Crystal  Symmetry  Case  experiment  Method  Volume [Å³/atom]
Mo2Os2N  P63/mmc  -  -  r²SCAN  12.7
Ta<sub>3</sub>Re<sub>4</sub>Al  I4/mmm  -  -  PBEsol  15.5
MgAl<sub>3</sub>SnN<sub>5</sub>  I-4  -  -  r²SCAN  11.7
Mn<sub>10</sub>RhPd<sub>33</sub>I<sub>2</sub>  Amm2  -  -  r²SCAN  15.8
Al<sub>2</sub>SeS<sub>2</sub>  Cc  -  -  r2SCAN+rVV10  22.4
Co(PO<sub>2</sub>Cl<sub>2</sub>)Cl·H<sub>2</sub>O  P2<sub>1</sub>/c  -  -  r2SCAN+U+rVV10  14.8
SnIrI<sub>5</sub>  P4<sub>1</sub>  without spin polarization  -  r²SCAN  54.1
Ba<sub>4</sub>Zn<sub>5</sub>As<sub>4</sub>O<sub>3</sub>  Pmna  -  -  r2SCAN+rVV10  21.0
AuAlS2  R-3m  -  -  r2SCAN+rVV10  19.1
SnS<sub>2</sub>  P-31c  -  -  r2SCAN+rVV10  24.4
AlZr<sub>6</sub>Nb<sub>6</sub>N<sub>15</sub>  C2/m  -  -  r²SCAN  11.7
Sr3Ca2Pb3  P63/mcm  -  -  r²SCAN  36.9
MnFe<sub>3</sub>GeTe<sub>2</sub>  P6<sub>3</sub>/mmc  -  -  r²SCAN  18.3
Ca<sub>3</sub>BiI<sub>3</sub>  Pmmm  -  -  r2SCAN+rVV10  36.9
Ni4Zn3Sn  Pmmn  -  -  r²SCAN  12.5
Y<sub>8</sub>ZrN<sub>11</sub>  P4mm  -  -  r²SCAN  14.9
CaGeO<sub>3</sub> wollastonite  -  -  volume 14.31 Å³/atom (diffraction)  r²SCAN  14.5
KCa11Sb6  I4/mmm  -  -  r2SCAN+rVV10  32.1
Yb4SiTe2  I-42d  -  -  r²SCAN  27.4
MgRu(SO<sub>4</sub>)<sub>2</sub>  C2/m  -  -  HSEsol  10.9
RbSr<sub>4</sub>BiCu<sub>2</sub>O<sub>8</sub>  P-1  -  -  r²SCAN  16.1
V<sub>2</sub>CN  R-3m  -  -  r²SCAN  8.9
orthorhombic LuFeO<sub>3</sub>  Pnma  -  volume 10.94 Å³/atom (diffraction)  r²SCAN  10.9
Ca<sub>2</sub>AgSi<sub>3</sub>  Fmmm  -  volume 21.55 Å³/atom (diffraction)  r²SCAN  21.5
Mn<sub>3</sub>Ge<sub>2</sub>O(PO<sub>4</sub>)<sub>6</sub>  R-3  -  -  r2SCAN+U  12.9
BiCoO<sub>3</sub>  R-3  -  -  r2SCAN+U  14.8
NbRuSi2  Immm  -  -  r²SCAN  14.3
Sr3LaRu2Ta2O12  P-1  -  -  r²SCAN  12.7
CoAuO<sub>2</sub>  P6<sub>3</sub>/mmc  -  -  r²SCAN  10.9
NiIr<sub>4</sub>Ga<sub>3</sub>  I4/mmm  -  -  r²SCAN  13.5
Ta<sub>9</sub>S<sub>16</sub>  P-3m1  -  -  r2SCAN+rVV10  18.6
ZrIrAl  Pnma  -  -  HSE06  17.2